DFT results

formula & space group & system & measured & theory & remark & result \\
\hline
As$_{7}$SbSc$_{10}$Se$_{2}$ & Pm, monoclinic & - & - & BEEF-vdW & - & calculated band gap 0.0 eV \\
C$_{2}$Fe$_{5}$(001) slab & C2/c, monoclinic & 9.7 Å slab & - & HSE & - & net spin moment 1.8 μB/atom \\
MgNY$_{3}$ & - & (10$\bar{1}$0) thin film, film thickness ~8 Å, {211}-oriented with respect to the parent cubic axes, Sc in place of the outermost Y & - & HSE & - & calculated band gap 0.0 eV \\
AlO$_{3}$Sr & Pm$\bar{3}$m, cubic & - & - & PBEsol+D3(BJ) & - & density of electronic states g(E) within roughly 0.4 eV on either side of the Fermi level 0.710 states/eV per atom; G$_{H}$ 81.97 GPa; Hill Young's modulus E$_{H}$ 212.1 GPa; C11 303.8 GPa; C12 105.2 GPa; C44 72.07 GPa \\
Li$_{6}$S$_{2}$Se & I4/mmm, tetragonal & - & - & vdW-DF & - & hole conductivity effective mass (directional harmonic mean) 0.773 mₑ \\
wolframite-type ScNbO4 & P2/c & Li substituting for Nb, 1 in 4 & undoped ScNbO4 (monoclinic wolframite-type, P2/c): band gap 4.8 eV (powder, UV-vis diffuse reflectance) & M05-2X & - & calculated largest gap near E$_{F}$ 5.470 eV; calculated E$_{gap}$ (HOMO-LUMO) 5.470 eV; cell spin magnetic moment 4 μB; maximum local spin moment 0.731 μB \\
CuLi$_{2}$O$_{4}$Rh & P2/m, monoclinic & neutral vacant Li site (6-fold site), supercell size: 32 atoms, reference: pure elements & - & r²SCAN & doubtful & defect formation enthalpy ΔH$_{f}$ 3.6 eV \\
Pd$_{4}$W & - & (001) thin film, ≈8 Å thick, Pd → Ag substitution at the outermost Pd sites & - & GGA-PBEsol & - & average nearest-neighbor distance 2.635 Å; thickness between the outermost atoms 6.092 Å; d$_{NN}$ between a substituted site and the rest of the film 2.758 Å \\
Ga$_{2}$Ru & Fddd, orthorhombic & - & formation enthalpy -123 kJ/mol (powder, high-temperature direct synthesis calorimetry) & GGA-PBEsol & - & formation enthalpy -0.5 eV atom⁻¹ \\
lanthanum diselenide (LaSe$_{2}$) & Immm, orthorhombic & (100)-oriented surface, 6.4 Å slab & - & r²SCAN & - & average nearest-neighbor distance 2.781 Å; distance between the top and bottom atomic planes of the slab 4.730 Å; shortest interatomic contact 2.302 Å \\
K$_{2}$Li$_{2}$SeTe & P4mm, tetragonal & neutral vacant Se site, supercell size: 48 atoms, reference: pure elements & - & HSE & - & defect formation enthalpy ΔH$_{f}$ 4.7 eV \\
ZnFrI$_3$(0 1 0) slab & Cmc2$_1$, orthorhombic & film 14.7 angstroms in thickness & - & GGA-PBEsol & - & valence band maximum below the vacuum level 5.9 eV \\